| crystal | symmetry | system | functional | remark | result | experimental value |
|---|---|---|---|---|---|---|
| 10H-SiC | P3m1, No. 156 | +2.4% uniaxial strain parallel to [1-100] | DFT-PBE | - | mean atomic volume 10.7 A^3/atom | unstrained SiC (P3m1): volume 10.34 Å³/atom (diffraction) |
| LiCaMg2 | P4/mmm, No. 123 | +1.2% (001) biaxial strain | DFT-PBEsol | - | mean atomic volume 25.6 A^3/atom | - |
| Hf2Zr3MoN6 | Cm, No. 8 | -2.25% (100) biaxial strain | PET-OMat-S (machine-learned potential) | - | E_strained − E_unstrained 18.03 meV per atom; mean biaxial stress (tension positive) -11.55 GPa | - |
| rocksalt InP | - | - | r2SCAN+SOC | - | bulk elastic modulus 86 GPa | bulk modulus 130 GPa (6-coordinate, high-pressure phase) |
| epsilon-CoSi | - | -3% (001) biaxial strain | DFT-PBEsol | - | E_strained − E_unstrained 28.82 meV per atom; mean biaxial stress (tension positive) -15.07 GPa | - |
| laurite (RuS2) | - | -0.75% (001) biaxial strain | TPSS | - | calculated band gap 0.75 eV | unstrained RuS2 (Pa-3): band gap 1.3 eV |
| sulvanite-type Cu3TaS4 | P-43m, No. 215 | - | DFT-PBE | - | static ε_r 6.2 | - |
| zincblende HgSe | - | pressurized to 0.5 GPa | DFT (r2SCAN) | - | mean atomic volume 29.4 A^3/atom | HgSe (F-43m) at ambient pressure: volume 28.15 Å³/atom (diffraction) |
| NaLiB2O4 | I-4, No. 82 | - | SCAN | doubtful | hole effective mass (harmonic mean over directions) 3.443 m₀ | - |
| B1 InN | - | - | DFT-PBEsol | - | v_L (polycrystal) 6.140 km/s; polycrystalline transverse sound velocity 3.516 km/s; θ_D^el 501.1 K; density of states N(E) averaged over approximately E_F ± 0.2 eV 0.022 states/eV per atom | InN (P63mc): Debye temperature 660 K (calorimetric, fit over narrow temperature range, heat capacity Debye fit) |
| Al3N2P | Imm2, No. 44 | - | SevenNet-0 (machine-learned potential) | without LO-TO splitting | maximum zone-center phonon frequency (no LO-TO splitting) 577 cm^-1 | - |
| AgBr | Cmcm, No. 63 | - | DFT (r2SCAN) | - | hole effective mass (harmonic mean over directions) 0.779 m₀ | AgBr (Fm-3m): hole mass 1.1 m_e |
| InBi | P4/nmm, No. 129 | +1.2% uniaxial strain parallel to [001] | DFT-PBE | without LO-TO splitting | maximum zone-center phonon frequency (no LO-TO splitting) 116 cm^-1 | - |
| GeSi3 | P21/m, No. 11 | - | WC | without LO-TO splitting | maximum zone-center phonon frequency (no LO-TO splitting) 495 cm^-1 | Si0.75Ge0.25 (diamond-type random alloy, Fd-3m): highest zone-centre phonon 502 cm⁻¹ (film, 300 K, Raman scattering) |
| BiSbSe3 | Cm, No. 8 | pressurized to 3 GPa | PET-OMat-S+D3(BJ) (machine-learned potential) | - | mean atomic volume 24.9 A^3/atom | - |
| TiIrO4 | Cmmm, No. 65 | +1% uniaxial strain parallel to [001] | MACE-MPA-0 (machine-learned potential) | - | E_strained − E_unstrained 0.826 meV per atom; uniaxial tensile stress (negative in compression) 2.375 GPa | - |
| CoAgInSb | Pmn21 | on the lattice of CoAgAlSb | DFT-PBE | - | density of states N(E) averaged over approximately E_F ± 0.2 eV 0.532 states/eV per atom | - |
| CuAu-I ordered InGaAs2 | P-4m2 | - | DFT-PBEsol | - | density 5.467 g/cm³; mean nearest-neighbour (NN) spacing 2.513 angstrom; cell parameter a 4.148 angstrom; lattice parameter c 5.903 angstrom; mean As-site bond distance (CN = 4) 2.547 angstrom | - |
| In2GaSb2As | Imm2 | - | MACE-MPA-0 (machine-learned potential) | - | bulk elastic modulus 44 GPa | - |
| Ti4Si3Ge | P2/m, No. 10 | - | rSCAN | - | density of states N(E) averaged over approximately E_F ± 0.2 eV 0.477 states/eV per atom | - |
| MgCdHgTe3 | P3m1 | - | PET-OMAD-S (machine-learned potential) | - | formation enthalpy -0.44 eV atom⁻¹ | - |
| CuPt-ordered InGaP2 | R3m | +1% uniaxial strain along [0001] | PET-OMat-S (machine-learned potential) | - | frequency of the lowest Γ-point optical mode (negative values denote imaginary frequencies) 59.10 cm^-1 | - |
| β-Si3N4 | - | -0.5% (0001) biaxial strain | PBEsol+D3(BJ) | - | calculated band gap 3.97 eV | unstrained Si3N4 (amorphous): band gap 5.0 eV (approximate value) |
| W2SSe3 | - | sheet | MACE-MPA-0 (machine-learned potential) | - | formation enthalpy -0.64 eV atom⁻¹ | - |